{"formula": "c-Si", "xc": "PBEsol", "volume [Å³/atom]": 20, "experiment": "volume 20.02 Å³/atom (300 K, diffraction)"}
{"formula": "Ba1 O6 Sr1 Ti2", "sg": "Fm-3m", "case": "biaxial ε∥ = -0.75%, (001) plane", "xc": "PBE", "volume [Å³/atom]": 13}
{"formula": "orthorhombic tridymite (SiO₂)", "sg": "C222₁", "case": "+1.5% strain applied along the [010] axis", "xc": "PBEsol", "volume [Å³/atom]": 16, "experiment": "unstrained SiO2 (C2221): volume 15.08 Å³/atom (diffraction)"}
{"formula": "Cd2 Mg1 S4 Zn1", "sg": "Pm", "case": "biaxial ε∥ = -1.2%, (001) plane", "xc": "LDA", "volume [Å³/atom]": 22}
{"formula": "Hf1 Li2 O3", "sg": "C2/m", "xc": "PET-OMat-S (machine-learned potential)", "volume [Å³/atom]": 10}
{"formula": "Sn1 Te3 Zr1", "sg": "R3m", "xc": "PBEsol", "volume [Å³/atom]": 37}
{"formula": "As3 In4 Sb1", "sg": "P-43m", "xc": "revTPSS", "volume [Å³/atom]": 30}
{"formula": "Ga1 In1 P1 Sb1", "sg": "R3m", "xc": "PBE", "volume [Å³/atom]": 28}
{"formula": "Ga2 S1 Te1", "sg": "Fmmm", "xc": "PBEsol", "volume [Å³/atom]": 24}
{"formula": "O6 Pb1 Sr1 Ti2", "sg": "P4/mmm", "case": "ordered P4/mmm structure with 67% unlike-atom pairs", "xc": "PBEsol", "remark": "doubtful: the cell's symmetry or starting geometry may have kept it from a lower structure", "volume [Å³/atom]": 12}
{"formula": "Cd3 S2 Se1", "sg": "P-3m1", "case": "biaxial ε∥ = +0.5%, (10-10) plane", "xc": "PBEsol", "volume [Å³/atom]": 21}
{"formula": "S1 Si1 Zr1", "sg": "P4/nmm", "case": "P = 6 GPa", "xc": "CHGNet 0.3.0 (machine-learned potential)", "volume [Å³/atom]": 17, "experiment": "S1 Si1 Zr1 (P4/nmm) at ambient pressure: volume 16.86 Å³/atom (diffraction)"}
{"formula": "Ge1 Si1", "sg": "R3m", "xc": "GFN1-xTB (tight binding)", "volume [Å³/atom]": 23}
{"formula": "Ge1 Si1 Ti2", "sg": "P2/m", "xc": "PBEsol", "volume [Å³/atom]": 15}
{"formula": "cubic BaTiO₃", "sg": "Pm-3m", "case": "biaxial ε∥ = -1.2%, (001) plane", "xc": "PBEsol", "volume [Å³/atom]": 12, "experiment": "unstrained BaTiO3 (Pm-3m): volume 13.61 Å³/atom (diffraction)"}
{"formula": "C1 Si7", "sg": "Amm2", "case": "biaxial ε∥ = +1.2%, (100) plane", "xc": "GFN1-xTB (tight binding)", "volume [Å³/atom]": 19}
{"formula": "Al3 As1 P1 Sb1", "sg": "P3m1", "case": "P = 6 GPa", "xc": "PBE", "volume [Å³/atom]": 23}
{"formula": "Hf3 Pt1", "sg": "P6₃/mmc", "xc": "PBE", "volume [Å³/atom]": 20}
{"formula": "CoRhAl6", "sg": "P-6m2", "xc": "RPBE", "volume [Å³/atom]": 15}
{"formula": "θ-Al₂Cu", "xc": "EAM (force field)", "volume [Å³/atom]": 16, "experiment": "volume 14.96 Å³/atom (diffraction)"}
{"formula": "Ba2 Nb1 O6 Ru1", "sg": "P4/mmm", "case": "P = 1.5 GPa", "xc": "PBEsol", "volume [Å³/atom]": 13}
{"formula": "Al2 As5 Ga5 P2", "sg": "R3m", "case": "+1.5% strain applied along the [1-100] axis", "xc": "PET-MAD-S 1.6+D3(BJ) (machine-learned potential)", "volume [Å³/atom]": 22}
{"formula": "Mn2 Se1 Te1", "sg": "P2/m", "case": "-3% strain applied along the [001] axis", "xc": "PBE", "volume [Å³/atom]": 22}
{"formula": "MgCd3Zn2Te6", "sg": "P3m1", "xc": "PBEsol", "volume [Å³/atom]": 32}
{"formula": "Bi1 Ge1 Mg10", "sg": "C2", "case": "biaxial ε∥ = +0.8%, (001) plane", "xc": "PBE", "volume [Å³/atom]": 23}
{"formula": "Co1 Cu1 Ti2", "sg": "P4/mmm", "xc": "EAM (force field)", "volume [Å³/atom]": 14}
{"formula": "rock-salt ZnO", "sg": "Fm-3m", "xc": "PBE+D3(BJ)", "volume [Å³/atom]": 10, "experiment": "ZnO (P63mc): volume 11.90 Å³/atom (293 K, diffraction)"}
{"formula": "Al1 Ga2 In1 Se6", "sg": "Cm", "xc": "LDA", "volume [Å³/atom]": 23}
{"formula": "Li2HfMoO6", "sg": "C2", "case": "-2.4% biaxial strain in the (010) plane", "xc": "PET-OMAD-S (machine-learned potential)", "volume [Å³/atom]": 12}
{"formula": "As1 In2 P1", "sg": "P3m1", "case": "-1.5% strain applied along the [0001] axis", "xc": "LDA", "volume [Å³/atom]": 26}
{"formula": "Au1 Li1 Te4", "sg": "P2/c", "xc": "PBE", "volume [Å³/atom]": 30}
{"formula": "Ga1 Hg1", "sg": "P2₁3", "case": "+1% strain applied along the [001] axis", "xc": "PET-OMAD-S (machine-learned potential)", "volume [Å³/atom]": 21}